DFT results

Ge3Si7 (space group Cm) | SevenNet-0 (machine-learned potential) | Voigt–Reuss–Hill shear modulus: 37.64 GPa | Hill-averaged Young's modulus: 97.28 GPa | ν_H: 0.292 | Vickers hardness (empirical model): 5.684 GPa | polycrystalline longitudinal elastic wave velocity v_l: 6.298 km s⁻¹ | transverse acoustic velocity v_T in polycrystalline form: 3.413 km s⁻¹
LaBN2 (space group P-1), ε_biax = -3% in the (010) plane | GGA-PBEsol | volume: 12.0 A^3/atom; vs lab value: unstrained LaBN2 (P-1): volume 12.64 Å³/atom (diffraction)
CsKTe (space group F-43m) | GGA-PBEsol | enthalpy of formation: -0.99 eV per atom
PdPtNi6 (space group Pmm2), alternating spin-up and spin-down (100) planes | r²SCAN | density of electronic states g(E) within roughly 0.2 eV on either side of the Fermi level: 1.703 states/eV per atom | spin polarisation in the vicinity of the Fermi level: 0.98 % | max. atomic spin moment m_s: 0.758 μ_B
La3TiBi2O9 (space group Cmmm) | DFT-LDA | density of electronic states g(E) within roughly 0.4 eV on either side of the Fermi level: 0.882 states/eV per atom
Cd4TeSSe2 (space group P3m1), ε_biax = +3% in the (0001) plane | Stillinger-Weber (force field) | volume: 29.6 A^3/atom
Ti4MoCAs4 (space group P3m1) | GGA-PBEsol | enthalpy of formation: -0.58 eV per atom
CrMo7N8 (space group P3m1) | WC | volume: 9.8 A^3/atom
Mg4PdO6 (space group R-3c) | MACE-MPA-0 (machine-learned potential) | volume: 11.1 A^3/atom
SiGe (space group Ama2), +0.8% uniaxial strain along [100] | GGA-PBEsol | volume: 21.5 A^3/atom
BiRuO3 (space group R3c) | PW91 | density of electronic states g(E) within roughly 0.2 eV on either side of the Fermi level: 0.690 states/eV per atom
PtCo2NiSi4 (space group Pm), cell parameters taken from PtPd2NiSi4 | GGA-PBEsol | density of electronic states g(E) within roughly 0.2 eV on either side of the Fermi level: 0.361 states/eV per atom